PBEsol gives Se substituting for I in KIF4 (space group Fmmm) (1 in 4) a total spin moment m<sub>s</sub> of the cell of 1 μB and a highest spin moment of any atom of 0.366 μB. PBE predicts that the (10-10) surface of Cu2InAlO4 (space group P-3m1) (5.4 Å film) has an E<sub>vac</sub> − E<sub>CBM</sub> of 4.41 eV. PBEsol gives the (10-11) surface of PtTe (space group R-3m) (10.1 Å film) a density of electronic states g(E) within roughly 0.2 eV on either side of the Fermi level of 0.562 states/eV per atom. r2SCAN predicts that a two-dimensional structure of BN (space group P-6m2) (1 layer) has a valence band maximum below the vacuum level of 6.05 eV. r2SCAN+rVV10 gives nickel replacing silicon (Ni<sub>Si</sub>) in Ru<sub>2</sub>LuSi<sub>2</sub> (space group I4/mmm) (1 in 10) a density of electronic states g(E) within roughly 0.4 eV on either side of the Fermi level of 0.550 states/eV per atom. revPBE gives Tc<sub>2</sub>KRbO<sub>8</sub> (space group I-4) a cell volume per atom of 21.2 Å³ per atom. r2SCAN gives ZnMg<sub>2</sub>As<sub>2</sub>P<sub>4</sub> (space group P-42m) a mass per unit volume of 3.295 g/cc, a mean NN distance of 2.486 angstrom, a length of lattice vector a of 5.808 angstrom, a lattice constant c of 5.792 angstrom, a Mg–neighbour distance averaged over the 4 closest atoms of 2.563 angstrom and a Zn–neighbour distance averaged over the 4 closest atoms of 2.444 angstrom. PET-OMat-S (machine-learned potential) predicts that the (11-20) surface of TaNbCN (space group R3m) (7.9 Å film) has a surface energy γ of 2.52 J/m^2. PET-OMat-S (machine-learned potential) predicts that Cd substituting for Ga in GaAl5As6 (space group P3m1) (1 in 4) has a ΔE<sub>sub</sub> of 0.91 eV. PBEsol predicts that P substituting for O (site 1 of 6) in GaAl3O6 (space group Cm) (1 in 18) has a ΔE<sub>sub</sub> of 6.88 eV. PBEsol gives neutral antisite titanium on the hafnium sublattice (Ti<sub>Hf</sub>) (site 1 of 4) in TiHf<sub>4</sub>C<sub>2</sub>N<sub>3</sub> (space group Cm) (30-atom cell) a density of electronic states g(E) within roughly 0.4 eV on either side of the Fermi level of 0.242 states/eV per atom. MACE-MPA-0 (machine-learned potential) gives a neutral S-on-Te antisite (site 2 of 2) in Mg6S3SeTe2 (space group Pmm2) (24-atom cell, from the pure elements) a formation energy of -0.94 eV. rev-vdW-DF2 gives a sheet of GeTiO3 (space group R-3) (2 layers) a theoretical E<sub>g</sub> (direct) of 1.734 eV. PBEsol gives SnHf<sub>2</sub>SiO<sub>8</sub> (space group Pm) a Sn–neighbour distance averaged over the 6 closest atoms of 2.059 angstrom and a Si–neighbour distance averaged over the 6 closest atoms of 1.869 angstrom. PBEsol predicts that scheelite-type WPbO<sub>4</sub> (space group I4<sub>1</sub>/a) has a cell volume per atom of 14.6 Å³ per atom. Experiment gives it a volume of 14.87 Å³/atom (1 K, diffraction). r2SCAN+rVV10 gives a neutral vacant tellurium site (Va<sub>Te</sub>) (site 6 of 6) in SnGe<sub>2</sub>Sb<sub>2</sub>Te<sub>6</sub> (space group Cm) (33-atom cell) a density of electronic states g(E) within roughly 0.4 eV on either side of the Fermi level of 0.317 states/eV per atom.